Calculations on AsSbY$_2$ (space group P4/mmm) with r2SCAN+rVV10 (remark: doubtful: it includes the strain energy of another functional's geometry) yield a formation enthalpy of -1.6 eV atom⁻¹.

Calculations on mercury indium sulfide (space group I$\bar{4}$) with PBEsol yield a softest optical mode frequency at q = 0 (negative if unstable) of 51.63 cm⁻¹.

With HSE06, we obtain for Ga$_4$Mn (space group Im$\bar{3}$m) (under biaxial strain of +2% in the (110) plane) (remark: not the ground state) a calculated VBM–CBM gap of 0.0 eV. As measured, unstrained Ga4Mn (Im-3m) has a band gap of 0 eV (a metal, no gap).

Calculations on HfO$_6$Pb$_2$Ti (space group P4/mmm) with SevenNet-0+D3(BJ) (machine-learned potential) yield a formation enthalpy of -2.5 eV atom⁻¹.

Calculations on CaO$_6$Pb$_2$Ru (space group R$\bar{3}$) (+3% strain applied along the [1$\bar{1}$00] axis) with r²SCAN yield a net magnetization of 0.2 Bohr magnetons per atom.

With PBEsol, we obtain for InRu$_4$Zr$_5$ (space group P4/mmm) (+2.4% strain applied along the [100] axis) a strain energy per atom of 7.499 meV per atom and a uniaxial stress σ (positive in tension) of 5.314 GPa.

With PET-OMAD-S (machine-learned potential), we obtain for Ba$_4$Ge$_3$O$_{12}$Sn (space group P1) (under biaxial strain of -2% in the (001) plane) a strain energy per atom of 4.652 meV per atom and an average in-plane normal stress (+ tensile, − compressive) of -2.182 GPa.

Calculations on Ni2CuIn4 (space group R-3m) with SevenNet-0 (machine-learned potential) yield an elastic tensor component C$_{44}$ of 21.99 GPa, a Poisson's ratio (Voigt–Reuss–Hill average) of 0.392, a polycrystalline P-wave velocity of 3.574 km/s, an aggregate shear-wave velocity V$_S$ of 1.508 km/s and a Θ$_D$ (elastic) of 190.2 K.

Calculations on Mg$_3$Pb$_2$S$_4$Se (space group R3m) with PBEsol yield a formation enthalpy of -0.9 eV atom⁻¹.

With r2SCAN+SOC, we obtain for AlCd$_5$Ir$_6$ (space group Immm) a volume per atom of 16 A^3/atom.

Calculations on Ag$_2$CuO (space group C2/m) with HSE06 (remark: doubtful: it includes the strain energy of another functional's geometry) yield a formation enthalpy of 0.0 eV atom⁻¹.

Calculations on BaMg$_2$O$_7$Si$_2$ (space group C2/c) with r2SCAN+D3(BJ)-ATM+SOC (remark: doubtful) yield a hole conductivity effective mass (directional harmonic mean) of 6.225 m_0.